DFT results

We ran r2SCAN on a (211)-oriented AlPt2Mg surface (Fm-3m) and found that its surface energy σ is 1.43 J/m².
When Y2Se3 (R-3m) is calculated with r2SCAN+rVV10, the net spin moment is 0.00 Bohr magnetons per atom.
We ran r2SCAN on LaNi2Rh3 (P6/mmm) and found that its net spin moment is 0.00 Bohr magnetons per atom.
When Sc4Se5S (C2/m) is calculated with HSE06, the ΔEf is -1.88 eV atom⁻¹.
We ran r2SCAN on BaBe13 (Fm-3c) and found that its net spin moment is 0.00 Bohr magnetons per atom.
When Nb4Na13O17 (P-1) is calculated with r2SCAN, the net spin moment is 0.00 Bohr magnetons per atom.
When RuC (P-6m2) (no spin) is calculated with r2SCAN, the density ρ is 9.58 g/cm3, the cohesive energy Ec is 6.34 eV atom⁻¹ and the DOS at EF is 0.591 per eV per atom.
When Y2O5C (Cmcm) is calculated with r2SCAN, the bulk modulus B0 is 139 GPa.
When Ba3SiO5 (I4/mcm) is calculated with r2SCAN, the calculated minimum direct band gap is 4.04 eV.
We ran HSE06 on Al5La3SiO14 (P3) and found that its calculated VBM–CBM gap is 5.84 eV.
When a (20-21)-oriented CaCu5-type Cu5Y surface is calculated with r2SCAN, the work function φ is 3.81 eV.
We ran optB86b-vdW on beta-SnS (Cmcm) and found that its volume is 24.0 Å3/atom. When SnS (Pnma) is measured, the volume is 24.19 Å³/atom (diffraction).
We ran r2SCAN on TaO2I (Cmcm) and found that its net spin moment is 0.00 Bohr magnetons per atom.
When MoV2O8 (P2_1/m) is calculated with r2SCAN+U, the volume is 13.3 Å3/atom. In experiments on MoV2O8 (Cmm2), the volume is 13.18 Å³/atom (diffraction).
When AlYO3 (Pnma) is calculated with HSE06, the volume is 10.1 Å3/atom. As measured, AlYO3 (P63/mmc) has a volume of 12.34 Å³/atom (diffraction).
When MnCdSiO5 (C2/c) is calculated with r2SCAN, the density ρ is 5.32 g/cm3, the energy relative to competing phases is 35 meV per atom and the cohesive energy Ec is 5.11 eV atom⁻¹.